Simulation summary

LDA run on orthorhombic Ag2Mg2SrBa in Fmm2, #42 (remark: doubtful: it includes the strain energy of another functional's geometry) finished: enthalpy of mixing ΔH_mix from the I4/mmm end members BaMgAg and SrMgAg = 0.450 meV atom⁻¹
PBEsol run on trigonal Sn4Pb2S3Se3 in P3m1, #156, Al_Sn center (site 4 of 4), 1/12 substitution finished: computed E_LUMO − E_HOMO = 0.000 eV
r2SCAN+rVV10 run on tetragonal NiRuCa2Ge2 in P-4m2, #115, Fe_Ru center, 1/4 substitution finished: density of states within about 0.4 eV of the Fermi energy = 0.581 states/eV per atom, degree of spin polarisation around E_F = -0.24 %, total spin magnetic moment of the cell = 2.553 Bohr magnetons, maximum local spin moment = 2.653 Bohr magnetons
HSE06 run on orthorhombic SnMn2S4 in Cmmm, #65, P_S center (5-fold site), 1/16 substitution (remark: doubtful: it includes the strain energy of another functional's geometry) finished: substitution energy = 2.76 eV
SevenNet-l3i5 (machine-learned potential) run on monoclinic InRbCs2I4 in P2/m, #10, Mg_In center, 1/4 substitution finished: substitution energy = -0.73 eV
HISS run on triclinic CoCr3Te4Br4 in P1, #1 finished: computed energy band gap = 0.47 eV
PET-OMAD-S (machine-learned potential) run on CaAgAl6 in P4/mmm, neutral Al vacancy (4-fold site), 32-atom cell, from the pure elements finished: formation energy = 0.98 eV
r2SCAN run on Ca2TaPt3Ge4 in C222, Sb substituting for Ge (site 3 of 3), 1 in 12 finished: substitution energy = 0.20 eV
PBEsol run on hcp Al in P63/mmc, Ge substituting for Al, 1.39% Ge (remark: doubtful) finished: density of states within about 0.4 eV of the Fermi energy = 0.479 states/eV per atom
AM05 run on C15 TaCo2 in Fd-3m, Ir substituting for Co, 1 in 16 finished: density of states within about 0.4 eV of the Fermi energy = 1.479 states/eV per atom, degree of spin polarisation around E_F = -13.73 %, total spin magnetic moment of the cell = 5.887 Bohr magnetons, maximum local spin moment = 0.422 Bohr magnetons
HSE06 run on (100) tetragonal PtRh2 surface in I4/mmm, #139, 9.5 Å thin film finished: work function = 4.88 eV
PET-OMat-S (machine-learned potential) run on monoclinic Zn5Au6Mg in C2/m, #12, Vac_Zn^{0} center (site 2 of 3), 24-atom supercell, elemental reference states finished: formation energy = 0.48 eV
PBEsol run on monoclinic Ni2Ti3Zr2 in C2/m, #12, Ag_Ni center, 1/8 substitution finished: density of states within about 0.4 eV of the Fermi energy = 1.194 states/eV per atom
HSE12s run on (110) cubic SnRuVTi surface in F-43m, #216, 8.9 Å thin film (remark: doubtful: it includes the strain energy of another functional's geometry) finished: surface energy per unit area = 2.13 J m⁻²
HSE06 run on hexagonal Sn2Al3RuSc3 in P-62m, #189, W_Sc center, 1/9 substitution finished: density of states within about 0.4 eV of the Fermi energy = 0.203 states/eV per atom
HSE06+D3(BJ) run on TaMoS3Se in Cm, F substituting for S (site 1 of 3), 1 in 18 finished: density of states within about 0.4 eV of the Fermi energy = 0.323 states/eV per atom
SevenNet-l3i5 (machine-learned potential) run on tetragonal RhLaPF in P4/nmm, #129 (remark: without LO-TO splitting) finished: highest-frequency Γ mode without LO–TO splitting = 292 cm-1
HISS run on Au2Cu, (001) film, about 11 Å thick, with Ag for the outermost Au (remark: doubtful) finished: density of states within about 0.2 eV of the Fermi energy = 0.254 states/eV per atom
PET-OMat-S (machine-learned potential) run on monoclinic NiCo3Ge8 in C2, #5 finished: heat of formation = -0.16 eV/atom
GFN1-xTB (tight binding) run on tetragonal ordered Sn0.5Si0.5C3 in I-4, #82 finished: direction-averaged hole mass m_h (harmonic mean) = 0.593 m0, VRH shear modulus G = 170.1 GPa, Young's modulus (Voigt–Reuss–Hill average) = 426.6 GPa, elastic stiffness constant C11 = 545.5 GPa, elastic stiffness constant C12 = 178.2 GPa, elastic stiffness constant C13 = 225.9 GPa
HSE06 run on AlBP2 in Pmn21, (100) surface, 5.2 Å film finished: computed energy band gap = 1.30 eV
EAM (force field) run on (11-20) rhombohedral Cu5NiPt2 surface in R3m, #160, 3.9 Å thin film finished: surface energy per unit area = 2.24 J m⁻²
LDA run on BaAgF6 in C2/m finished: density of states within about 0.4 eV of the Fermi energy = 0.437 states/eV per atom
HSEsol run on α-ditantalum carbide finished: atomic volume = 13.5 A^3/atom [lab value: volume = 13.77 Å³/atom (293 K, diffraction)]
optB88-vdW run on triclinic In2AgPo3At in P1, #1, Al_In center (next to 4 Po), 1/8 substitution (remark: doubtful: it includes the strain energy of another functional's geometry) finished: substitution energy = -0.27 eV
HSE06 run on (010) orthorhombic Ga2IrLa5 surface in Pbam, #55, 18.1 Å thin film (remark: doubtful: it includes the strain energy of another functional's geometry) finished: surface energy per unit area = 0.82 J m⁻²
SOGGA run on Hf2ZrS4Te2 in P3m1, neutral Zr vacancy, 36-atom cell finished: density of states within about 0.4 eV of the Fermi energy = 0.247 states/eV per atom
HSE12s run on (101) tetragonal Co2Sr3O4Cl2 surface in I4/mmm, #139, 7.6 Å thin film (remark: doubtful: the run may have ended in a false, metastable or unconverged electronic or spin state) finished: magnetization M = 0.36 Bohr magnetons per atom
PET-OMat-S (machine-learned potential) run on tetragonal Al2Ru3Ir5Ta6 in I4mm, #107 finished: heat of formation = -0.60 eV/atom
PBEsol run on rhombohedral Nb2Zr2C3 in R-3m, #166, Nb_Zr^{0} center, 28-atom supercell, elemental reference states finished: formation energy = 0.29 eV
optB86b-vdW run on (11-20) rhombohedral InAuPdLa surface in R3m, #160, 9.4 Å thin film finished: work function = 3.87 eV
MACE-MPA-0 (machine-learned potential) run on orthorhombic Co6Mn5Si in Immm, #71 finished: atomic volume = 11.6 A^3/atom